Computed values

Calculations on Ag3Cu4 in #139 (-1% biaxial strain in the (001) plane) with PET-OMat-S (machine-learned potential) yield a V/N of 14 Å^3/atom. With r2SCAN, we obtain for orthorhombic nickel germanide (-0.5% uniaxial strain along [001]) a density of states N(E) averaged over approximately EF ± 0.2 eV of 0.264 states/eV per atom, an energy difference ΔE with respect to the unstrained lattice of 0.139 meV per atom and a uniaxial stress (tension positive) of -0.670 GPa. Calculations on Zr3CoSi3 in #12 with r2SCAN yield a V/N of 16 Å^3/atom. Calculations on MnCoZrSi2 in #119 with LDA (remark: doubtful) yield a V/N of 13 Å^3/atom. Calculations on TaAl6 in #12 with r2SCAN yield a V/N of 16 Å^3/atom. With PBEsol, we obtain for Ta2Co3Si in P63/mmc a compression modulus of 268 GPa. With PBEsol, we obtain for Nb3Mo2Ru in #65 (-0.75% biaxial strain in the (001) plane) a calculated band gap Eg of 0.0 eV. Calculations on NaNbWO6 in P-421m with r2SCAN yield a harmonic mean of the directional hole effective masses of 3.371 m_e. Calculations on Cu2AgIn4 in #166 with r2SCAN yield an E_form of 0.0 eV atom⁻¹. With HSE06, we obtain for PtS2O8 in #12 a calculated Eg (direct) of 3.719 eV. Calculations on TiNbRh6In4 in #69 with r2SCAN yield an a-axis lattice constant of 6.235 Å, a b of 6.242 Å, a cell parameter along the c axis of 20.09 Å, a mass density of 10.34 g/cm^3 and an average nearest-neighbor distance ⟨dNN⟩ of 2.720 Å. With mBEEF, we obtain for V2TiSi2C5 in #156 (+1% biaxial strain in the (0001) plane) a V/N of 11 Å^3/atom. With LDA, we obtain for hexagonal cadmium telluride (+3% shear strain between [0001] and [11-20]) a calculated band gap Eg of 0.4 eV. Experiment gives CdTe (P63mc) a band gap of 1.47 eV (film, UV-Vis absorption). With r2SCAN, we obtain for InGaPSb in R3m (-3% uniaxial strain along [11-20]) a mean transverse strain ε_trans of 0.817 %. Calculations on gallium selenide in #58 with PBEsol yield a V/N of 22 Å^3/atom. When GaSe (P63/mmc) is measured, the volume is 24.13 Å³/atom (diffraction). Calculations on NiCo6Ge in P-6m2 with r2SCAN yield a c13 of 107.5 GPa, a c33 of 373.9 GPa, a c44 of 77.09 GPa, a highest spin magnetic moment among all atomic sites of 1.857 μB, an orbital magnetic moment of the most magnetic element of 0.077 μB and a Poisson's ratio (Hill) of 0.386. Calculations on NbPt2Co in #123 with RPA@r2SCAN (remark: doubtful: it includes the strain energy of another functional's geometry) yield an E_form of -0.5 eV atom⁻¹. Calculations on Sn3Cl4Br2 in #164 with GLLB-SC yield a CBM effective mass of 0.67 m_e. With r2SCAN, we obtain for Nb7Ni6 in R-3m (at 5 GPa) a V/N of 14 Å^3/atom. With HSE06, we obtain for BaYCo2O5 in #123 (spins alternating (001) planes) a highest spin magnetic moment among all atomic sites of 2.336 μB. With SevenNet-0 (machine-learned potential), we obtain for BaRuNi3O8 in #166 a V/N of 14 Å^3/atom. With PBEsol, we obtain for TiVMo2O6 in R3 (remark: doubtful) a density of states N(E) averaged over approximately EF ± 0.2 eV of 0.516 states/eV per atom, a spin polarization near the Fermi level of -41.19 % and a highest spin magnetic moment among all atomic sites of 1.032 μB. Calculations on Nd2Cu2Cd in #71 with PBEsol yield a V/N of 22 Å^3/atom. With rSCAN, we obtain for Sc6ZrNb in #25 a density of states N(E) averaged over approximately EF ± 0.2 eV of 1.333 states/eV per atom.